Computed values

ordered InGa0.5Al0.5O3 (R3), at 4 GPa by GGA-PBEsol => change in volume -1.968 %
Cu5Mn (P2/m), +2.25% uniaxial strain along [001] by MACE-MPA-0 (machine-learned potential) => volume 13 Å³ per atom
Y3ScO6 (P-3m1) by HSEsol => calculated band gap 4.8 eV
TaCu2KSe4 (Ama2) by GGA-PBEsol => volume 25 Å³ per atom; vs measured: volume = 25.52 Å³/atom (diffraction)
InPO4 (P3121) by GGA-PBEsol => bulk modulus 19 GPa; vs measured: InPO4 (Cmcm): bulk modulus = 97 GPa (powder, synchrotron XRD in a diamond anvil cell)
HgNaAsS3 (Cc) by PET-MAD-S 1.6 (machine-learned potential) => shear modulus (Hill average) 12.73 GPa, Young's modulus (Hill average) 32.65 GPa, Poisson's ratio (Hill average) 0.282, longitudinal speed of sound in a polycrystal 3.018 km/s, transverse speed of sound in a polycrystal 1.663 km/s, elastic Debye temperature 192.1 K
Sn2NiPt (P-3m1) by PET-OMat-S (machine-learned potential) => elastic constant C44 62.49 GPa, Poisson's ratio (Hill average) 0.338, longitudinal speed of sound in a polycrystal 4.021 km/s, transverse speed of sound in a polycrystal 1.992 km/s, elastic Debye temperature 248.9 K
ordered Hf0.5Zr0.5O2 (Pc) by GGA-PBEsol => lattice constant a 5.056 Å, lattice constant b 5.034 Å, lattice constant c 5.242 Å, density 8.307 g/cm³, mean distance to the nearest neighbour 2.062 Å, β of the conventional cell 90.15 °
ordered Si0.125Ge0.875 (Amm2), +1% uniaxial strain along [010] by HSE06 => calculated band gap 0.4 eV
ordered W0.5Mo0.5S1.5Se0.5, 2D sheet, +0.8% uniaxial strain in its plane, at right angles to a shortest lattice vector by LDA (remark: doubtful) => electron affinity 4.5 eV
Sn3ZrSe8 (P-3m1) by rVV10 (remark: doubtful: the gap is so narrow that the bands may be inverted) => electron effective mass 0.40 electron masses
Ni3Pt4Co (P4mm) by GGA-PBEsol => magnetic moment 0.7 μB per atom
NiCo2Mn3Si6 (Cmmm) by r²SCAN (remark: doubtful) => volume 13 Å³ per atom
PtSeTe (P3m1), at 1 GPa by PBE+D3(BJ) => lattice constant a 3.910 Å, lattice constant c 4.845 Å, density 10.40 g/cm³, mean distance to the nearest neighbour 2.604 Å, shortest distance from Se to its first shell of neighbours 2.582 Å, longest distance from Se to its first shell of neighbours 2.582 Å
ordered Cd0.2Hg0.8S0.2Te0.8 (Imm2) by Stillinger-Weber (force field) => bulk modulus 46 GPa
ordered Hg0.25Cd0.75S0.75Se0.25 (P3m1) by r²SCAN => lowest optical phonon at the zone centre (negative if imaginary) 24.39 cm⁻¹